DFT results

crystal & symmetry & case & method & remark & result & experiment \\
\hline
ZnSiO3 & R-3c & - & a calculation of effective masses (r2SCAN on HSE06's structure, without spin-orbit coupling) & - & smallest principal effective mass of holes 1.94 m₀; hole effective mass in the heaviest direction 2.75 m₀; splitting between the top two valence bands at the VBM 0.00 eV; minimum interband spacing to the next-higher band over near-edge electron states 1.46 eV; smallest energy separation to the next band among states near the valence band maximum 0.00 eV & - \\
Na3MoO4Cl & P-43m & - & r2SCAN meta-GGA & - & volume 18 Å³ per atom & Na3MoO4Cl (P4/nmm): volume 16.66 Å³/atom (296 K, diffraction) \\
RaHfS3 & I4/mcm & - & r2SCAN meta-GGA & - & ε$_{inf}$ 7.71; lowest optical phonon frequency ω$_{opt}$(Γ) 37 cm-1; maximum zone-center phonon frequency with LO-TO splitting 444 cm-1; average polar-mode frequency ⟨ω⟩ 82 cm-1 & - \\
hexagonal CaMgIn & P$\bar{6}$2m & wavelength: 300, thickness: 10 & PBEsol, for the best-conducting or the mean polarisation & above a zero of ε1 at 0.97 eV that is too damped to count & first plasmon energy E$_p$ (best-conducting or mean polarisation) 10.80 eV & - \\